Formula, Symmetry, System, measured, Theory, Remark, Result
BaPdO3, P63mc, "(11-20) surface, 8.5 Å film", -, DFT (r2SCAN), -, electron affinity 3.88 eV
Si7C3Ge4, P1, "Ga substituting for Si (site 6 of 7), 1 in 14", -, DFT (LDA), -, electronic DOS in a window of about ±0.4 eV centered on the Fermi energy 0.091 states/eV per atom
Al2In3As4Sb, Imm2, -, -, HSEsol+SOC, -, calculated min. direct gap 0.700 eV
Zn5Cu4, I4/mmm, -, -, SevenNet-l3i5 (machine-learned potential), doubtful: it relaxed to a cell whose proportions differ from the given one's by over 8%, incompressibility 115 GPa
HfIn2Se3, P21/m, -, -, DFT (LDA), -, calculated HOMO-LUMO energy gap ΔEHL 0.080 eV
Li2AgBiCl6, R3, "Si substituting for Bi, 1 in 4", -, DFT (PBEsol), -, calculated max. energy gap near EF 1.524 eV; calculated HOMO-LUMO energy gap ΔEHL 0.298 eV
Zn2Pt2Ti, C2/m, -, -, hybrid DFT (HSE06), -, electronic DOS in a window of about ±0.2 eV centered on the Fermi energy 0.345 states/eV per atom
GaAlV12N2, R-3, -, -, DFT (r2SCAN), -, ρ_calc 6.048 g/cc; mean nearest-neighbour distance 2.059 Å; unit-cell parameter a 7.253 Å; lattice parameter c 13.31 Å; average distance d_avg from Ga to the 12 nearest atoms 2.661 Å; average distance d_avg from Al to the 12 nearest atoms 2.716 Å
V6Cr5In, Immm, -, -, hybrid DFT (HSE06), -, ΔHf 0.38 eV per atom
(10-10)-oriented chromium monogermanide surface, P6/mmm, 18.6 Å film, -, HISS, -, electronic DOS in a window of about ±0.2 eV centered on the Fermi energy 0.351 states/eV per atom
Ir2Si, Pnma, "substitutional Cu on the Si site (Cu_Si), 1 in 8", -, DFT (PBEsol), -, electronic DOS in a window of about ±0.4 eV centered on the Fermi energy 0.532 states/eV per atom
CdHgS2, R-3m, "(10-10) surface, 4.7 Å film", -, DFT (PBEsol), doubtful, WF 5.21 eV
FeNiNa2F7 weberite, -, -, "ordered moment 4.93 μB (for Fe, 4.2 K, neutron powder diffraction)", hybrid DFT (HSE06), not the ground state, calculated max. energy gap near EF 3.243 eV; calculated HOMO-LUMO energy gap ΔEHL 3.243 eV; maximum site-projected spin moment 4.283 μ_B
(100)-oriented SnIrBaGe surface, P4/nmm, 4.2 Å film, -, DFT (r2SCAN), -, calculated Eg 0.00 eV
Ag3NiHf2, P4mm, -, -, PET-OMat-S (machine-learned potential), -, volume 17.6 Å³ per atom
Y6SiS5, C2/m, -, -, optPBE-vdW, -, electronic DOS in a window of about ±0.4 eV centered on the Fermi energy 0.387 states/eV per atom
TaTi2ZrGe2, P4mm, -, -, DFT (r2SCAN), -, incompressibility 154 GPa
Heusler YAu2In, Fm-3m, "(110) surface, 9.7 Å film", -, DFT (PBEsol), -, WF 3.89 eV
V2Nb3N5, P-6m2, "substitutional As on the N site (As_N) (next to 3 Nb and 3 V), 1 in 20", -, hybrid DFT (HSE06), -, electronic DOS in a window of about ±0.4 eV centered on the Fermi energy 0.079 states/eV per atom
TiHf3N4, P4/mmm, "neutral Ti-on-Hf antisite (Ti_Hf) (site 2 of 2), 32-atom cell", -, DFT (r2SCAN), -, electronic DOS in a window of about ±0.4 eV centered on the Fermi energy 0.381 states/eV per atom
SnVHf10Sb4, C2, "substitutional Ta on the Hf site (Ta_Hf) (6-fold site), 1 in 20", -, DFT (r2SCAN), -, electronic DOS in a window of about ±0.4 eV centered on the Fermi energy 0.714 states/eV per atom
Al2GaAs3, Cmc21, -, -, MACE-MPA-0 (machine-learned potential), -, ΔHf -0.44 eV per atom
chalcopyrite BeGeN2, -, -, -, DFT (LDA), -, electron effective mass 0.36 mₑ
Fe4SiGe3, Im-3m, -, -, DFT (r2SCAN), -, electronic DOS in a window of about ±0.4 eV centered on the Fermi energy 0.410 states/eV per atom; G_Hill 66.25 GPa; aggregate Young's modulus Y (VRH) 181.0 GPa; mixing energy relative to FeSi and FeGe in the Pm-3m structure 31.38 meV per atom; Poisson's ratio (Voigt–Reuss–Hill average) 0.366; longitudinal wave speed cL in a polycrystal 6.024 km/s
Cu4Si2Se5S, Cm, -, -, N12, -, mh* (harmonic average over directions) 0.715 mₑ
Pt6Cr2B, -, "(111) film, about 14 Å thick (on the ordered crystal's own axes), with W for the outermost Cr", -, DFT (r2SCAN), -, electronic DOS in a window of about ±0.2 eV centered on the Fermi energy 0.617 states/eV per atom; near-EF spin polarization 54.19 %; maximum site-projected spin moment 3.759 μ_B
NiAuIn4, P4/mmm, "neutral Au vacancy, 24-atom cell", -, DFT (PBEsol), -, electronic DOS in a window of about ±0.4 eV centered on the Fermi energy 0.434 states/eV per atom
RhBaSbO6, P312, "substitutional Pd on the Rh site (Pd_Rh), 1 in 6", -, DFT (PBEsol), -, total spin moment per cell 11 μ_B; maximum site-projected spin moment 1.000 μ_B
(100)-oriented In5AsSb4 surface, Imm2, 9.1 Å film, -, HISS, -, calculated min. direct gap 1.527 eV
NbTiCAs, P-6m2, -, -, rMS-RPBEl, -, electronic DOS in a window of about ±0.2 eV centered on the Fermi energy 0.308 states/eV per atom
AlB2-type chromium diboride, -, -, "ordered moment 0.5 μB (for Cr, in a cycloidal order, by neutron scattering, on a very thin sample)", DFT (r2SCAN), -, electronic DOS in a window of about ±0.4 eV centered on the Fermi energy 0.396 states/eV per atom; near-EF spin polarization 63.10 %; maximum site-projected spin moment 1.975 μ_B
Pt4La4Sr, -, "(100) film, about 10 Å thick (on the ordered crystal's own axes), with Sc for the outermost La", -, v2-sregTM, -, electronic DOS in a window of about ±0.2 eV centered on the Fermi energy 0.725 states/eV per atom